At the r2SCAN level, ZnBa₃O₄ in R3̄c shows a computed smallest direct gap of 2.553 eV.
According to rigid-ion Morse (force field), Ruddlesden-Popper SnBa₂O₄ in I4/mmm has a volume of 16.4 Å³ per atom. When it is measured, the volume is 16.17 Å³/atom (diffraction).
At the r2SCAN level, Al6NAs5 in R3 shows a hole mass (harmonic mean over directions) of 0.401 m_e, a shear modulus (Hill average) of 50.04 GPa, a Young's modulus (Hill average) of 126.0 GPa, an elastic constant C11 of 161.3 GPa and an elastic constant C12 of 59.20 GPa.
At the PBEsol level, Cs2YScSe4 in P-3m1 (+2.4% biaxial strain in the (11-20) plane) shows a volume of 30.6 Å³ per atom.
At the r2SCAN level, Zr3TiO8 in I-42m (-0.8% biaxial strain in the (001) plane) shows a mean electron effective mass of 2.89 electron masses.
According to PBEsol, Al₂GaN₃ in Imm2 (remark: doubtful) has a mean electron effective mass of 0.26 electron masses.
According to r2SCAN, CuCoTi in I4mm (+2.4% biaxial strain parallel to (001)) has a volume of 13.1 Å³ per atom.
At the SCAN+rVV10 level, Ni₂Np in R3̄m shows a net magnetic moment of 0.00 μB per atom. As measured, Ni2Np (Laves phase, Fd-3m) has a saturation moment per atom of 0.367 μB (polycrystal, 5 K, extrapolated to saturation).
At the rVV10 level, C₁₀H₁₄N₄NiO₁₀ in P1̄ shows a volume of 9.4 Å³ per atom. In experiments on C10H14N4NiO10 (P-1), the volume is 9.80 Å³/atom (296 K, diffraction).
According to PBEsol, CuDyOSe in P4/nmm (-0.75% biaxial strain parallel to (100)) has a net magnetic moment of 1.25 μB per atom.
According to PBEsol, Pt₃Cr₂ in I4/mmm (remark: doubtful) has a net magnetic moment of 0.15 μB per atom.
At the HLE16 level, Zn₂Cd₄S₃Te₃ in Cm (-1% biaxial strain parallel to (001)) shows a computed smallest direct gap of 1.248 eV.
At the MS1 level, In₃Ru₂Mn in P4/mmm shows a net magnetic moment of 0.60 μB per atom.
According to GW (G0W0@HSE06), InSc₃YN₅ in Imm2 has a computed band gap of 1.64 eV.
At the SevenNet-l3i5 (machine-learned potential) level, Zn₂CdSe₂Te in P3m1 (remark: without LO-TO splitting) shows a highest zone-center phonon frequency of 207 cm⁻¹.
At the r2SCAN level, Ba3CaHf2O8 in P-3m1 shows a volume of 17.9 Å³ per atom.
According to LDA, CBr₃F in Pnma has a computed smallest direct gap of 3.164 eV.
At the AK13 level, 15R-SiC (strained +0.75% in shear between [112̄0] and [11̄00]) (remark: doubtful) shows a mean electron effective mass of 0.39 electron masses. In experiments on unstrained SiC (15R, R3m), the electron mass is 1 m_e.
At the r2SCAN level, Ba4In in I4/m shows a bulk modulus of 11 GPa.
At the HSE03 level, ordered Na₀.₇₅Li₀.₂₅BC in P6̄m2 shows a computed smallest direct gap of 1.606 eV.
According to PBEsol, Ge2Si5 in R3m has a formation energy of 0.01 eV per atom.
At the r2SCAN level, HgAu₂SiSe₄ in Pmn2₁ shows a median energy of the optical transitions of 4.238 eV.
According to HSE06+D3(BJ), SbP₅ in Cm (-4.5% biaxial strain in (001), no Poisson relaxation) has a computed band gap of 0.00 eV.
At the HSE06+D3(BJ) level, O in Cmcm shows a computed smallest direct gap of 1.942 eV.